Calculations on Li2BiAsO6 (R3, rhombohedral) with MACE-MPA-0 (machine-learned potential) yield a bulk modulus of 65 GPa.

With DFT-LDA, we obtain for Ba2ZrTiO6 (Amm2, orthorhombic) a calculated smallest direct gap of 3.077 eV.

Calculations on Mg3BiPAs2 (P-6m2, hexagonal) (P = 2 GPa) with PET-OMAD-S+D3(BJ) (machine-learned potential) yield a lowest optical phonon at the zone centre (negative if imaginary) of -46.46 cm⁻¹.

Calculations on SnMgO2 (P4mm, tetragonal) (P = 2 GPa) with PBE+D3(BJ) yield a lattice constant a of 3.846 Å, a lattice constant c of 4.295 Å, a density of 4.575 g/cm³, a mean distance to the nearest neighbour of 2.051 Å, a shortest distance from Sn to its first shell of neighbours of 2.206 Å and a longest distance from Sn to its first shell of neighbours of 2.206 Å.

With GGA-PBEsol, we obtain for Na6SnWO8 (P2, monoclinic) (+2.4% isotropic strain within the (001) plane) a longest distance from O to its first shell of neighbours of 2.430 Å and a strain normal to the (001) plane of -0.751 %.

With DFT-LDA, we obtain for Ge2Al2Te5 (P-3m1, trigonal) a lowest optical phonon at the zone centre (negative if imaginary) of -46.18 cm⁻¹.

Calculations on Zn5Se2Te3 (Cm, monoclinic) with PET-OMAD-S (machine-learned potential) yield a formation energy of -0.50 eV/atom.

With SevenNet-l3i5 (machine-learned potential), we obtain for HfZrN2 (C2/m, monoclinic) an energy relative to the C2/m order of -3.647 meV/atom.

With r2SCAN meta-GGA, we obtain for Zr2Ge2SeO (P4mm, tetragonal) a calculated band gap of 0.00 eV.

Calculations on pyrite-type HAlO2 with r2SCAN meta-GGA yield a volume of 6.7 Å³/atom. Experimentally, HAlO2 (Pnma) has a volume of 7.38 Å³/atom (diffraction).

With PET-OMat-S (machine-learned potential), we obtain for GaAlSb2 (R3m, rhombohedral) a lowest optical phonon at the zone centre (negative if imaginary) of 47.78 cm⁻¹.

Calculations on FeCoNi2 (C2/m, monoclinic) with MEAM (force field) (remark: without LO-TO splitting) yield a highest zone-center phonon frequency of 303 cm-1.

With r2SCAN+D3(BJ), we obtain for WMoSe2Te2 (P-6m2, hexagonal) (remark: doubtful) a hole mass (harmonic mean over directions) of 0.950 m_e.

Calculations on SrO (P6_3/mmc, hexagonal) with PBE+D3(BJ) yield a volume of 16.8 Å³/atom. Experiment gives SrO (Fm-3m) a volume of 17.01 Å³/atom (diffraction).

Calculations on AgIn (P-6m2, hexagonal) (uniaxial [11-20] strain of +0.75%) with GGA-PBE (remark: without LO-TO splitting) yield a highest zone-center phonon frequency of 139 cm-1.

Calculations on CaMg4La (F-43m, cubic) with PBE+U yield a volume of 28.3 Å³/atom.

Calculations on TaVCSi (R3m, rhombohedral) with DFT-LDA yield a volume of 12.4 Å³/atom.

With GGA-PBEsol, we obtain for Ru5NiGe3Si3 (Imm2, orthorhombic) a volume of 12.8 Å³/atom.

Calculations on IrRu7Ge2Si6 (Pm, monoclinic) with GGA-PBEsol yield a density of states within about 0.4 eV of the Fermi level of 0.591 states/eV per atom.

Calculations on tetragonal Ruddlesden-Popper Sr3Hf2O7 (I4/mmm, tetragonal) (+0.8% isotropic strain within the (001) plane) with GGA-PBE yield a hole mass (harmonic mean over directions) of 1.470 m_e, an energy relative to the unstrained cell of 1.741 meV/atom and a mean in-plane stress, positive in tension of 2.252 GPa.

Calculations on β-Si3N4 (uniaxial [0001] strain of -1.5%) with GGA-PBEsol (remark: doubtful) yield a mean electron effective mass of 0.70 m_e. In the lab, Si3N4 (amorphous) shows an electron mass of 0.5 m_e (film, approximate value).

With PET-OMat-S (machine-learned potential), we obtain for SrAl2TiO6 (Imm2) (at 3 GPa) a volume of 10.2 Å³/atom.

With PBE+D3(BJ), we obtain for Mo2Se3Te (P3m1, trigonal) a volume of 20.8 Å³/atom.

Calculations on W3MnCo4P4 (Pm, monoclinic) with RPBE (remark: doubtful: it includes the strain energy of another functional's geometry) yield a formation energy of -0.41 eV/atom.